{"compound": "SiPd", "space_group": "P63/mmc", "method": "DFT (PBEsol)", "electronic DOS in a window of about ±0.2 eV centered on the Fermi energy [states/eV per atom]": 0.463, "Hill shear modulus [GPa]": 32.54, "VRH-averaged elastic modulus E [GPa]": 91.64, "elastic stiffness c11 [GPa]": 180.5, "elastic stiffness c12 [GPa]": 164.2, "elastic stiffness c13 [GPa]": 137.9}
{"compound": "A15 V3Ge", "system": "+1% uniaxial deformation along [111]", "method": "TPSS", "electronic DOS in a window of about ±0.2 eV centered on the Fermi energy [states/eV per atom]": 1.508}
{"compound": "Pb2BiVO6", "space_group": "P4/mmm", "method": "TPSS", "remark": "not the ground state", "electronic DOS in a window of about ±0.2 eV centered on the Fermi energy [states/eV per atom]": 0.072, "near-EF spin polarization [%]": 30.52, "max. atomic spin moment ms [Bohr magnetons]": 0.947}
{"compound": "Hf2Ti2C3N", "space_group": "R-3m", "method": "RPBE", "electronic DOS in a window of about ±0.2 eV centered on the Fermi energy [states/eV per atom]": 0.148}
{"compound": "corundum V2O3", "space_group": "R-3c", "system": "in the Cr2O3 lattice", "method": "DFT (LDA)", "electronic DOS in a window of about ±0.2 eV centered on the Fermi energy [states/eV per atom]": 0.904, "max. atomic spin moment ms [Bohr magnetons]": 0.330, "expt.": "unstrained V2O3 (R-3c): ordered moment 1.2 μB (for V)"}
{"compound": "KCdI3", "space_group": "Pm-3m", "system": "at a pressure of 6 GPa", "method": "DFT (PBEsol)", "electronic DOS in a window of about ±0.2 eV centered on the Fermi energy [states/eV per atom]": 0.186}
{"compound": "SnZrTaSe6", "system": "two-dimensional (2D) nanosheet", "method": "DFT (PBEsol)", "electronic DOS in a window of about ±0.2 eV centered on the Fermi energy [states/eV per atom]": 0.251}
{"compound": "CuZr", "space_group": "Cmcm", "system": "biaxially strained by +3% in the (100) plane, cell otherwise fixed", "method": "rev-vdW-DF2", "electronic DOS in a window of about ±0.2 eV centered on the Fermi energy [states/eV per atom]": 1.035, "mean Fermi velocity ⟨vF⟩ [10⁵ m/s]": 2.290, "E_strain [meV/atom]": 26.66, "average in-plane stress (σxx + σyy)/2 (tensile > 0) [GPa]": 7.340}
{"compound": "BiO2", "space_group": "P42/mnm", "system": "+3.6% uniaxial strain along [001]", "method": "DFT (PBEsol)", "electronic DOS in a window of about ±0.2 eV centered on the Fermi energy [states/eV per atom]": 0.366, "E_strain [meV/atom]": 9.545, "uniaxial stress (tension positive) [GPa]": 5.718}
{"compound": "LaAuCdCu", "space_group": "F-43m", "system": "at 2 GPa", "method": "vdW-DF-cx", "electronic DOS in a window of about ±0.2 eV centered on the Fermi energy [states/eV per atom]": 0.861, "mean Fermi velocity ⟨vF⟩ [10⁵ m/s]": 4.612}
{"compound": "CoAl3Cu2", "space_group": "P4mm", "system": "at 1.5 GPa", "method": "DFT (PBE)", "electronic DOS in a window of about ±0.2 eV centered on the Fermi energy [states/eV per atom]": 0.483}
{"compound": "PdPt3Te4", "space_group": "Cm", "method": "PBE+D3(BJ)", "electronic DOS in a window of about ±0.2 eV centered on the Fermi energy [states/eV per atom]": 0.511}
{"compound": "La6ZnInC2", "space_group": "P4/mmm", "method": "DFT (PBEsol)", "electronic DOS in a window of about ±0.2 eV centered on the Fermi energy [states/eV per atom]": 1.017}
{"compound": "L12 ScGa3", "space_group": "Pm-3m", "method": "DFT (PBE)", "electronic DOS in a window of about ±0.2 eV centered on the Fermi energy [states/eV per atom]": 0.438}
{"compound": "HfNbO4", "space_group": "P-4m2", "system": "-4.5% uniaxial deformation along [100]", "method": "WC", "electronic DOS in a window of about ±0.2 eV centered on the Fermi energy [states/eV per atom]": 0.677}
{"compound": "B2 BeNi", "method": "DFT (r2SCAN)", "electronic DOS in a window of about ±0.2 eV centered on the Fermi energy [states/eV per atom]": 0.468, "mean Fermi velocity ⟨vF⟩ [10⁵ m/s]": 4.368}
{"compound": "NbCrCN", "space_group": "P3m1", "system": "in the NbMoCN lattice", "method": "rSCAN", "remark": "doubtful", "electronic DOS in a window of about ±0.2 eV centered on the Fermi energy [states/eV per atom]": 0.514, "mean Fermi velocity ⟨vF⟩ [10⁵ m/s]": 2.303}
{"compound": "RuNiSnSi", "space_group": "Pmn21", "system": "+0.8% biaxial strain in the (100) plane", "method": "DFT (r2SCAN)", "electronic DOS in a window of about ±0.2 eV centered on the Fermi energy [states/eV per atom]": 0.415}
{"compound": "A15 Zr3Au", "method": "DFT (PBEsol)", "electronic DOS in a window of about ±0.2 eV centered on the Fermi energy [states/eV per atom]": 1.019}
{"compound": "PNiSe3", "space_group": "C2/m", "system": "at a pressure of 4.5 GPa", "method": "rVV10", "electronic DOS in a window of about ±0.2 eV centered on the Fermi energy [states/eV per atom]": 0.688}
{"compound": "Hg4SnSe4Te", "space_group": "R3m", "method": "rev-vdW-DF2", "remark": "doubtful", "electronic DOS in a window of about ±0.2 eV centered on the Fermi energy [states/eV per atom]": 0.294}
{"compound": "WNbC", "space_group": "P3m1", "system": "on the lattice of TaNbC", "method": "AM05", "electronic DOS in a window of about ±0.2 eV centered on the Fermi energy [states/eV per atom]": 0.381, "mean Fermi velocity ⟨vF⟩ [10⁵ m/s]": 6.189}
{"compound": "rock-salt HfN", "space_group": "Fm-3m", "method": "DFT (PBE)", "electronic DOS in a window of about ±0.2 eV centered on the Fermi energy [states/eV per atom]": 0.301, "mean Fermi velocity ⟨vF⟩ [10⁵ m/s]": 10.98}
{"compound": "EuGeN2", "space_group": "P3m1", "method": "DFT (PBEsol)", "remark": "doubtful", "electronic DOS in a window of about ±0.2 eV centered on the Fermi energy [states/eV per atom]": 0.837, "near-EF spin polarization [%]": 87.80}
{"compound": "Ba2RuTaO6", "space_group": "P4/mmm", "method": "DFT (PBE)", "electronic DOS in a window of about ±0.2 eV centered on the Fermi energy [states/eV per atom]": 0.285, "near-EF spin polarization [%]": -35.50, "max. atomic spin moment ms [Bohr magnetons]": 0.580}
{"compound": "NiPd", "space_group": "R-3m", "method": "DFT (PBE)", "electronic DOS in a window of about ±0.2 eV centered on the Fermi energy [states/eV per atom]": 1.528, "mean Fermi velocity ⟨vF⟩ [10⁵ m/s]": 2.998, "near-EF spin polarization [%]": -76.65, "max. atomic spin moment ms [Bohr magnetons]": 0.834}
{"compound": "IrPtGe2", "space_group": "Pmn21", "system": "at a pressure of 3 GPa", "method": "TPSS", "electronic DOS in a window of about ±0.2 eV centered on the Fermi energy [states/eV per atom]": 0.144}
{"compound": "Zn3TlPAs2", "space_group": "P-6m2", "method": "SCAN", "electronic DOS in a window of about ±0.2 eV centered on the Fermi energy [states/eV per atom]": 0.436}
{"compound": "SrRuO3", "space_group": "I4/mcm", "method": "SCAN", "electronic DOS in a window of about ±0.2 eV centered on the Fermi energy [states/eV per atom]": 0.242, "near-EF spin polarization [%]": -97.01, "max. atomic spin moment ms [Bohr magnetons]": 1.413, "expt.": "SrRuO3 (Pnma): ordered moment 1.4 μB (for Ru, at a low temperature, by neutron diffraction, on a powder)"}
{"compound": "Ti3NiSi4", "space_group": "Pmm2", "system": "at a pressure of 8 GPa", "method": "DFT (PBE)", "electronic DOS in a window of about ±0.2 eV centered on the Fermi energy [states/eV per atom]": 0.562}
{"compound": "SbO2Br", "space_group": "P4/mmm", "method": "DFT (PBE)", "remark": "doubtful", "electronic DOS in a window of about ±0.2 eV centered on the Fermi energy [states/eV per atom]": 0.386}
{"compound": "HgPtBi", "space_group": "P4/nmm", "system": "at a pressure of 1.5 GPa", "method": "DFT (PBE)", "remark": "doubtful", "electronic DOS in a window of about ±0.2 eV centered on the Fermi energy [states/eV per atom]": 0.493}